DFT results

Be3WN4 [I-42m] / AFQMC on cohesion (against r2SCAN) / correction by AFQMC to the cohesive energy: 0.01 eV per atom
PbSr2 [Pnma] / HSE / calculated least direct gap: 0.26 eV
Bi4TeS5 [Cmc21] / r2SCAN+rVV10 / density: 6.93 g/cm³ / energy above competing phases: 20 meV/atom / cohesive energy: 3.21 eV/atom
Cr2Mn3 [I4/mmm], (105) surface / r2SCAN+rVV10 / surface energy: 2.2 J/m2
RuSTe [Pbca] / r2SCAN+rVV10 / energy of formation: -0.5 eV/atom
BaHfLaO6Y [P21] / r2SCANh / energy of formation: -3.7 eV/atom
YNbO4 [P2/c] / SCAN / volume: 12 Å³/atom; vs experimental value: YNbO4 (C2/c): volume 12.22 Å³/atom (diffraction)
Li7Ag3Ga2Sn4 [P-43m] / r2SCAN+rVV10 / net moment: 0.0 μB/atom
ScInN [Pmmn] / r²SCAN / density: 5.88 g/cm³ / cohesive energy: 5.18 eV/atom / states at Fermi level: 0.16 per eV per atom
V6InGa [Pm-3], (211) surface / r²SCAN / work function: 4.0 eV
Er8Mn7O24 [P-1] / r2SCAN+U (remark: 4f moments left out) / lead of parallel spins over the best other order: 10 meV per magnetic atom
KSe8V6 [P1] / r2SCAN+rVV10 / volume: 20 Å³/atom
CuGe3MgN5 [Cc] / r²SCAN / net moment: 0.0 μB/atom
CaSn(CO3)2 [P21] / r2SCAN+rVV10 / density: 3.58 g/cm³ / energy above competing phases: 94 meV/atom / cohesive energy: 5.76 eV/atom
Co3NiY6 [Cm] / r²SCAN / energy of formation: -0.1 eV/atom
AlMo4N8 [P-3], non-spin-polarized / r²SCAN / volume: 14 Å³/atom
BMn3 [P42/n] / r²SCAN / volume: 10 Å³/atom
AsNbS5 [R3m] / r2SCAN+rVV10 / net moment: 0.0 μB/atom
Pt2S6SiTi [Cmc21] / r2SCAN+rVV10 / density: 5.84 g/cm³ / energy above competing phases: 49 meV/atom / cohesive energy: 4.88 eV/atom
HgNiSe2 [I212121] / r2SCAN+rVV10 / energy of formation: -0.2 eV/atom
Cs7KTl4Mn4Br12Cl12 [C2] / r2SCAN+rVV10 / net moment: 0.0 μB/atom
FeAuF6 [R32] / r2SCAN+rVV10 / density: 5.40 g/cm³ / energy above competing phases: 77 meV/atom / cohesive energy: 3.58 eV/atom
AlMn2Ta [Fm-3m] / GGA-PBEsol / net moment: 0.5 μB/atom
NiW2O6 [Pnnm] / r2SCAN+U / volume: 11 Å³/atom